{"formula": "AlGaSbAs", "sg": "Cmmm", "xc": "r²SCAN", "volume per atom [Å^3/atom]": 27.3}
{"formula": "Mo3 Ni1", "sg": "Pm-3n, cubic", "xc": "OFR2", "volume per atom [Å^3/atom]": 14.2}
{"formula": "Ru1 Se1 Sn1", "sg": "P21/c, monoclinic", "xc": "PET-OMAD-S (machine-learned potential)", "volume per atom [Å^3/atom]": 19.8}
{"formula": "At1 Ca1 F1", "sg": "P4/nmm, tetragonal", "xc": "rVV10", "volume per atom [Å^3/atom]": 25.8}
{"formula": "Al1 Ga3 N2 P2", "sg": "Cm, monoclinic", "xc": "r²SCAN", "volume per atom [Å^3/atom]": 15.6}
{"formula": "Cd2 Cs3 Rb1 Sn2 Te8", "sg": "P222, orthorhombic", "xc": "HSE", "volume per atom [Å^3/atom]": 40.2}
{"formula": "PdAu2Zn6", "sg": "C2/m", "xc": "PET-OMAD-S (machine-learned potential)", "volume per atom [Å^3/atom]": 14.4}
{"formula": "CaSnO3", "sg": "R-3", "xc": "rigid-ion Morse (force field)", "volume per atom [Å^3/atom]": 13.4, "lab value": "volume 13.29 Å³/atom (diffraction)"}